crystal; symmetry; case; expt.; functional; cell volume per atom [Å^3/atom]
Li4Co3MnP4O16; Pm; -; -; r2SCAN+U; 10.3
B2 AuLu; Pm-3m; -; volume 21.35 Å³/atom (diffraction); DFT-r2SCAN; 21.6
tetradymite-type Bi2Te2Se; -; -; -; optB86b-vdW; 32.8
TaLaCa2O6; P2_1; -; -; DFT-r2SCAN; 13.6
CoNiGe; P63/mmc; -; -; DFT-r2SCAN; 11.5
AgCuAl2Te4; I-4; -; -; DFT-r2SCAN; 29.0
hexagonal Al2BaO4; P6_3; -; volume 14.95 Å³/atom (diffraction); DFT-r2SCAN; 14.9
WTa2Te6; C2/m; -; -; r2SCAN+rVV10; 26.6
LiSnTe2; C2/c; -; -; r2SCAN+rVV10; 27.3
SnAu6Cs12; Im-3; -; -; DFT-r2SCAN; 52.8
AgLaSrS3; Pnma; -; -; DFT-r2SCAN; 24.0
AgNd3SiS7; P6_3; -; -; DFT-HSE06; 22.0
InBa; Cmcm; -; -; r2SCAN+rVV10; 35.4
MnNiP2O7; C2; -; -; DFT-HSE06; 11.0
Al5Pt2Ba; Immm; -; -; DFT-r2SCAN; 20.0
KSr7Mg16O24; Cm; -; -; PBE0; 12.3
Nd2TeS2; Pnma; -; Nd2TeS2 (P-3m1): volume 28.33 Å³/atom (diffraction); r2SCAN+rVV10; 26.3
Ta63HfN64; Fm-3m; -; -; DFT-PBEsol; 10.5
hexagonal MnSb; -; -; volume 21.42 Å³/atom (diffraction); DFT-r2SCAN; 21.6
AlPdY; Pnma; -; -; DFT-r2SCAN; 19.8
AlNi4Ce2Si3; P-4m2; -; -; DFT-r2SCAN; 15.5
PbPdDy; P-62m; -; -; DFT-r2SCAN; 22.4
Zn2Pd2Sr; I4/mmm; -; -; DFT-r2SCAN; 19.7
Zr2Se3; C2/m; -; -; DFT-r2SCAN; 23.2
InBi3S6; R3m; -; -; HSE06+D3; 23.8
HfTi7N8; Fm-3m; -; -; DFT-r2SCAN; 9.8
Al12Si; Im-3; -; -; DFT-r2SCAN; 16.6
B1 ZnO; -; -; ZnO (P63mc): volume 11.80 Å³/atom (diffraction); DFT-HSE06; 9.8
Sr5Ga6O14; Cmc21; -; -; DFT-r2SCAN; 14.8
CoMgSi2; Cmcm; -; -; DFT-r2SCAN; 13.6
hexagonal CuS; -; without spin polarization; CuS (P63/mmc): volume 17.01 Å³/atom (diffraction); r2SCAN+rVV10; 16.6
Mo16Y15LuO48; Cm; -; -; r2SCAN+U; 12.3